Simulation summary

tetragonal Ruddlesden-Popper Hf2Sr3O7
functional: DFT (PBE)
theoretical bandgap: 3.67 eV

α-sodium disulfide
functional: GLLB-SC
theoretical bandgap: 2.17 eV

BiGaFe3Y (P-6m2)
functional: r2SCAN meta-GGA
remark: not the ground state
theoretical bandgap: 0.00 eV

AlTaScAs (Pmmn)
functional: r2SCAN meta-GGA
theoretical bandgap: 0.00 eV

ordered Sn0.5Ge0.5O (P4/nmm)
functional: HSE06@PBE
theoretical bandgap: 0.94 eV

Co6ScAsP3 (P-6m2)
functional: DFT (PBEsol)
theoretical bandgap: 0.00 eV

In4GaAsSb4 (R-3m)
functional: r2SCAN meta-GGA
theoretical bandgap: 0.00 eV

SnTi2Pb3O9 (Cm), uniaxial strain ε = -2% along [001]
functional: DFT (PBE)
theoretical bandgap: 2.23 eV

Sn2AsBr (Amm2), at 0.5 GPa
functional: rVV10
theoretical bandgap: 0.00 eV

GeSi2 (C2/m), +3% uniaxial strain along [100]
functional: r2SCAN meta-GGA
theoretical bandgap: 0.46 eV

InGaAl2N4 (Cm), +4.5% uniaxial strain along [001], other dimensions held
functional: GLLB-SC
theoretical bandgap: 2.41 eV

trigonal tellurium, -1% equibiaxial strain in (0001)
functional: r2SCAN+D4
theoretical bandgap: 0.25 eV
measured: unstrained Te (P3121): band gap 0.34 eV (crystalline Te)

MnVAs (P4/nmm)
functional: MS2
theoretical bandgap: 0.00 eV

AlBSb2 (R3m), +1.5% equibiaxial strain in (0001)
functional: DFT (PBEsol)
theoretical bandgap: 0.00 eV

InGa2AlSe6 (R3), +1.6% biaxial strain in the (0001) plane
functional: r2SCAN meta-GGA
theoretical bandgap: 0.00 eV

NbTaLi2O6 (C2/m), uniaxial strain ε = +1.2% along [100]
functional: DFT (PBEsol)
theoretical bandgap: 3.70 eV

TiSnS4 (P-3m1), +1.6% biaxial strain in the (0001) plane
functional: HSE06 hybrid DFT
theoretical bandgap: 0.97 eV

ordered HgTe0.75Se0.25 (P-43m), uniaxial strain ε = -0.8% along [110]
functional: DFT-LDA
theoretical bandgap: 0.00 eV

yttrium niobate (YNbO4) (P-4m2), P = 3 GPa
functional: GW (G₀W₀@PBE)
theoretical bandgap: 2.86 eV
measured: YNbO4 (monoclinic fergusonite, C2/c) at ambient pressure: band gap 4.56 eV (powder, 300 K, diffuse reflectance)

ordered Na0.5Li0.5C (C2/c), -0.75% equibiaxial strain in (001)
functional: PBE0@PBE
theoretical bandgap: 5.45 eV

SnHfSe4 (P-3m1)
functional: GW (G₀W₀@PBE)
theoretical bandgap: 0.91 eV

SnMgS2 (P4/nmm)
functional: PBE0@PBE
theoretical bandgap: 1.58 eV

AlGa2N3 (Immm)
functional: TASK
theoretical bandgap: 2.65 eV
measured: AlGa2N3 (alloy, P63mc): band gap 4.09 eV (film, photoluminescence peak)

zinc tin nitride (ZnSnN2) (R-3m)
functional: DFT (PBE)
theoretical bandgap: 0.44 eV

Zn3SeTe2 (P63mc)
functional: WC
theoretical bandgap: 0.44 eV

VZr11O24 (Pmm2), +2% equibiaxial strain in (001)
functional: HSEsol
theoretical bandgap: 2.82 eV

CuGaW2O8 (C2/c), +2% biaxial strain in the (100) plane
functional: DFT (PBEsol)
theoretical bandgap: 0.78 eV

AlBN2 (P3m1)
functional: PW91
theoretical bandgap: 4.25 eV

LaKC2O6 (Cm), +1.5% equibiaxial strain in (001)
functional: HSE06@PBE
remark: doubtful
theoretical bandgap: 7.68 eV

AlInPSb (P3m1)
functional: HSE06 hybrid DFT
theoretical bandgap: 0.79 eV

MoTiCN (Cm), -3.6% equibiaxial strain in (001)
functional: DFT-LDA
theoretical bandgap: 0.00 eV

tantalum pentoxide (Ta2O5) (Pbam), +1.2% shear, axes [100] and [010]
functional: HSE06@PBE
theoretical bandgap: 4.82 eV
measured: unstrained Ta2O5 (phase not stated): band gap 3.9 eV